Computed values

We ran evGW0 from r2SCAN on Ga2S3 (P-3m1, #164) and found that its minimum vertical QP gap in eigenvalue-only self-consistent GW with fixed W (evGW0) is 1.75 eV. In experiments on Ga2S3 (monoclinic, Cc), the band gap is 3.05 eV (single crystal, 300 K, thermoreflectance).

We ran r2SCAN with the gap of HSE06, with independent particles on chalcopyrite CuAlS2 (I-42d, #122) and found that its maximum principal index of refraction at λ = 1310 nm is 2.39.

When CdGeO3 ilmenite (R-3, #148) is calculated with r2SCAN with the gap of HSE06, with independent particles, the largest principal static electronic refractive index n(0) is 1.96 and the single-oscillator energy E0 is 9.4 eV.

When MoZn7 (Fm-3m, #225) is calculated with r2SCAN meta-GGA, the ρ(300 K) for 8 nm × 8 nm wire (r2SCAN, SOC-corrected where applicable) is 41.4 uOhm cm, the Drude relaxation time at 300 K (r2SCAN, with any spin-orbit correction) is 14.5 fs, the ρph(77 K) from Ziman's formula (r2SCAN, with any SOC correction) is 2.81 uOhm cm, the plasma frequency (r2SCAN, with any SOC correction) is 4.42 eV, the (1/ρ)(dρ/dT) of the phonon-limited resistivity at 300 K in r2SCAN with any SOC correction is 0.359 % per K and the ρ_max/ρ_min over directions (r2SCAN, SOC-corrected where applicable) is 1.00.

We ran DFT-LDA on HfCrSi (Pnma, #62) and found that its formation enthalpy is -0.63 eV/atom.

When the (011) surface of Ca2Pd3 (Immm) is calculated with r2SCAN+rVV10, the surface energy γ is 1.17 J m⁻².

We ran Boltzmann equation in r2SCAN+U on NiTeO4 (P21/c, #14) and found that its coherence fraction κC/κL at 300 K (r2SCAN+U, BTE) is 1.14 % and its mean fractional linewidth ⟨Γ/ω⟩ at T = 300 K from the r2SCAN+U phonon Boltzmann equation is 0.91 %.

We ran HSE06 hybrid DFT on LiMgAlMo3O12 (Pna21, #33) and found that its formation enthalpy is -2.28 eV/atom.

When KBaCoF6 (F-43m) is calculated with r2SCAN+U, the bulk modulus B0 is 47 GPa.

When BiTeO4 (Cc) is calculated with DFT (PBEsol), the volumetric mass density is 7.96 g/cm3 and the formation energy with respect to competing phases is -20 meV per atom.

When Y3CBi (Cmcm, #63) (without spin polarization) is calculated with rev-vdW-DF2, the mean atomic volume is 24.0 Å³/atom.

When Ca3(BO3)As (P63/mmc, #194) is calculated with r2SCAN meta-GGA, the BTE-calculated LTC along the a axis at 300 K using r2SCAN is 3.05 W/(m K), the b-axis lattice thermal conductivity at 300 K from the Boltzmann transport equation with r2SCAN is 3.05 W/(m K), the κL,c(300 K) from DFT (r2SCAN) + phonon BTE is 3.38 W/(m K), the mean free path above which phonons carry half of the heat at 300 K (Boltzmann transport, r²SCAN) is 16.0 nm, the mean κ_lat at 300 K with no phonon–isotope scattering (r2SCAN phonon BTE) is 3.20 W/(m K) and the 4-phonon to total scattering rate ratio for heat-carrying modes (phonon BTE, r2SCAN, 300 K) is 11.0 %.

We ran r2SCAN+rVV10, from the elastic constants on LiNdCl4 (I41/a, #88) and found that its compressional wave speed in the polycrystal is 4.13 km s⁻¹, its vt (polycrystal) is 1.86 km s⁻¹ and its Debye temperature (TD) derived from the elastic tensor is 214 K.

When Cu3ZnV4O14 (P1) is calculated with r2SCAN+U with independent particles and r2SCAN+U's gap, where absorption reaches 1 per μm (remark: by direct transitions alone, 0.29 eV above the indirect gap), the photon energy at which the absorption coefficient reaches 1 μm⁻¹ is 2.25 eV.

We ran r2SCAN meta-GGA on In6Si2O7 (P-3) and found that its TD-DFT optical penetration depth δp at λ = 30.4 nm is 20.7 nm, its TD-DFT optical penetration depth δp at λ = 58.4 nm is 14.2 nm, its 30.4 nm reflectivity calculated with time-dependent DFT is 0.36 % and its 58.4 nm reflectivity calculated with time-dependent DFT is 3.51 %.

When the (20-1) surface of NdCuAg (C2/m) is calculated with r2SCAN meta-GGA, the surface energy γ is 0.98 J m⁻².

We ran r2SCAN meta-GGA on telluropalladinite (Pd9Te4) and found that its volumetric mass density is 10.29 g/cm3, its formation energy with respect to competing phases is 7 meV per atom, its E_coh per atom is 3.85 eV/atom and its total density of states (TDOS) at EF is 0.36 per eV per atom. In experiments on Pd9Te4 (P21/c), the density is 10.25 g/cm³ (telluropalladinite).

We ran r2SCAN+U on Zn3Mn3(AsO4)4 (P21/c, #14) and found that its shear elastic modulus is 28 GPa and its Young's modulus E is 73 GPa.

We ran the bands' velocities (r2SCAN, with PBEsol's spin-orbit correction) on InSn2S4 (R-3m, #166) (spin-orbit: if heavy) and found that its r2SCAN plasma frequency is 2.72 eV.

We ran r2SCAN, quasi-harmonic to first order on BN (F-43m, #216) and found that its mean linear thermal expansion coefficient at 300 K from r2SCAN is 1.8 10⁻⁶/K, its mean αL (r²SCAN, 300–1000 K) is 4.2 10⁻⁶/K, its average Grüneisen parameter at 300 K (r2SCAN) is 0.91 and its constant-volume thermal pressure coefficient at 300 K from the r2SCAN functional is 2.04 MPa/K. Measurements on it find a linear thermal expansion coefficient of 3.5 10⁻⁶/K (zincblende, 273 to 673 K).

We ran r2SCAN+rVV10 on a (001)-oriented Cs4O surface (I41/amd, #141) and found that its surface energy γ is 0.08 J m⁻².

When Na2PO3 (C2/m, #12) is calculated with Boltzmann equation in r2SCAN, the mean phonon Γ/ω at 300 K (r2SCAN BTE) is 8.10 %.

We ran r2SCAN with the gap of G0W0@r2SCAN, with independent particles on Ba4Zr3O10 (I4/mmm, #139) (gap: G0W0, wavelength: 633, height: 127) and found that its maximum principal index of refraction at λ = 633 nm is 2.01.

We ran r2SCAN meta-GGA on Na2Pb(BO3)2 (R-3, #148) and found that its formation enthalpy is -2.04 eV/atom.

When Ba3NbAs3O (Pnma, #62) is calculated with AMSET without the carriers' screening of phonons (r2SCAN's bands fitted to HSE06's, with spin-orbit coupling), the fraction of hole scattering due to polar phonons in the pure crystal at 600 K is 97 %, the AMSET p-type PF_best/PF_worst at 600 K and the optimal doping for the best axis is 2.2, the maximum p-type power factor along the best axis at 600 K from AMSET is 3.1 μW/(cm K²), the p-type conductivity at p = 10¹⁹ cm⁻³ and 600 K (AMSET) is 8 S/cm and the hole mobility at p = 10¹⁹ cm⁻³ and 600 K (AMSET) is 5 cm²/(V s).

We ran HSE06 hybrid DFT on EuCd2I6 (R-3m) and found that its calculated bandgap is 2.14 eV.

When double perovskite Ba2ZnWO6 is calculated with evGW0, the calculated bandgap is 5.06 eV.

When ZrNb5C5 (C2/m, #12) is calculated with r2SCAN, from the optical spectrum, the intraband plasma energy ħω_p is 3.54 eV.

When a (001)-oriented ordered Mg0.25Hg0.75S surface (I-42m, #121) is calculated with r2SCAN meta-GGA, the ionisation energy is 6.04 eV.

When Ag2CdSiTeS3 (Cm) is calculated with B3LYP, the optical dielectric constant is 6.04, the minimum optical phonon frequency at q = 0 is 40 cm^-1 and the wavenumber of the highest vibrational mode at the Brillouin zone center with TO–LO splitting is 501 cm^-1.

When Ag2CdSiSe3S (Cm) is calculated with r2SCAN+rVV10, the formation enthalpy is -0.44 eV/atom.

We ran HSE06 hybrid DFT on ZnHfN2 (P3m1) and found that its maximum directional lattice thermal conductivity κ_lat at T = 300 K (BTE with HSE06 force constants) is 10.59 W/(m K) and its increase in lattice thermal conductivity on isotopic purification at 300 K (HSE06) is 1.43 %.